Simulation summary

r2SCAN gives FeIr3Ga2 (P4/mmm) (-1% biaxial strain in the (110) plane) a net magnetic moment μ of 0.7 μB per atom.
v2-sregTM predicts that Mn3AlTe6 (Pm, #6) (at 3 GPa) has a net magnetic moment μ of 1.0 μB per atom.
HSE06 gives Co2B (I4/mcm) a net magnetic moment μ of 1.0 μB per atom. When it is measured, the saturation moment per atom is 0.5222 μB (single crystal, easy-axis spontaneous magnetization from Arrott-Belov plots).
PBEsol predicts that MgFe2Pd9 (I4/mmm, #139) (56% unlike-species pairs, I4/mmm ordering) has a net magnetic moment μ of 0.7 μB per atom.
r2SCAN-L gives CrH3 (Pm-3m) a net magnetic moment μ of 0.6 μB per atom.
HSE06 predicts that SrCaIrGaO6 (Cm, #8) (-2% strain applied along the [001] axis) has a net magnetic moment μ of 0.2 μB per atom.
HSE06 gives CrAlF6 (R-3, #148) a net magnetic moment μ of 0.4 μB per atom.
PBEsol gives Ti3VCrN5 (R3m) (-1% biaxial strain in the (0001) plane) a net magnetic moment μ of 0.2 μB per atom.
PBEsol+SOC predicts that ScMnC2 (P4/nmm, #129) has a net magnetic moment μ of 0.3 μB per atom.
PBEsol predicts that Mn2Pt5Co (P3m1, #156) ((0001) plane strained biaxially by +1.5%) has a net magnetic moment μ of 1.2 μB per atom.
vdW-DF-cx predicts that W2VSe4Te2 (P3m1, #156) has a net magnetic moment μ of 0.1 μB per atom.
r2SCAN predicts that Co5Cu2 (C2/m, #12) has a net magnetic moment μ of 1.3 μB per atom.